Computed values

With SevenNet-l3i5 (machine-learned potential), we obtain for In2AsSb (space group P3m1) a cell volume per atom of 33.0 Å3/atom.
With DFT (LDA), we obtain for ScNiSb (space group F-43m, #216) (on the lattice of ScPtSb) (remark: doubtful: the gap is so narrow that the bands may be inverted) a direction-averaged hole mass mh (harmonic mean) of 0.283 m₀.
With PET-OMat-S (machine-learned potential), we obtain for zirconium titanate (ZrTiO4) (space group P2_1/m, #11) (at 5 GPa) a cell volume per atom of 10.8 Å3/atom.
Calculations on SrSnS3 (space group Pnma, #62) (+1.5% uniaxial strain along [100]) with DFT-PBE yield a CBM effective mass of 0.56 m₀.
With DFT-PBE, we obtain for GaVC2 (space group P3m1, #156) (-1% biaxial strain in the (0001) plane) a computed Eg of 0.00 eV.
Calculations on In5AlP4As2 (space group Cm, #8) with HSE06@PBE yield a computed lowest direct band-gap energy E_dir of 1.353 eV.
With CHGNet 0.3.0 (machine-learned potential), we obtain for SnGe2SiO8 (space group P-1, #2) (-1% biaxial strain in the (001) plane) an E(ε) − E(0) of 1.956 meV/atom and a mean biaxial stress (tension positive) of -3.214 GPa.
Calculations on Fe2CoNi2 (space group I4mm, #107) with DFT-PBEsol (remark: doubtful) yield a magnetic moment of 1.51 μB per atom.
With PET-MAD-S 1.6 (machine-learned potential), we obtain for rock-salt titanium nitride (-1% biaxial strain in the (001) plane) (remark: without LO-TO splitting) a highest optical phonon frequency at Γ of 562 cm⁻¹.
Calculations on HfSnGe2O8 (space group Cmm2, #35) with LAK yield a CBM effective mass of 0.30 m₀.
With DFT-PBEsol, we obtain for GaNbSe4 (space group P2/m, #10) (+1.6% biaxial strain in the (100) plane) a density of states within about 0.2 eV of the Fermi energy of 0.380 states/eV per atom.
Calculations on WSeTe (space group Pm, #6) (+1% biaxial strain in the (001) plane) with DFT-PBE yield a density of states within about 0.4 eV of the Fermi energy of 0.309 states/eV per atom.
With Tersoff (force field), we obtain for SiGe (space group P2_1/m, #11) (-2.4% biaxial strain in the (001) plane) a cell volume per atom of 20.5 Å3/atom.
Calculations on TaZrC2 (space group R-3m, #166) with PET-OMat-S (machine-learned potential) yield a GH of 185.1 GPa, a Young's modulus (Voigt–Reuss–Hill average) of 449.6 GPa, an elastic constant C11 of 499.5 GPa, an elastic constant C12 of 133.1 GPa, an elastic constant C13 of 156.2 GPa and an elastic constant C33 of 474.0 GPa.
With GLLB-SC, we obtain for Pb6SeTe5 (space group C2/m, #12) (+2.4% biaxial strain in the (100) plane, other dimensions held) a CBM effective mass of 0.17 m₀.
Calculations on NaCuO (space group I4/mmm, #139) with DFT-PBE yield a length of lattice vector a of 8.903 angstrom, a c of 4.746 angstrom, a density of 3.621 g/cm^3, an average nearest-neighbor distance ⟨dNN⟩ of 2.031 angstrom, a minimum first-shell distance around O of 1.851 angstrom and a distance from O to its farthest first-shell neighbor of 1.851 angstrom. In the lab, NaCuO (I4/mmm) shows a = 8.861, c = 4.666 Å (diffraction).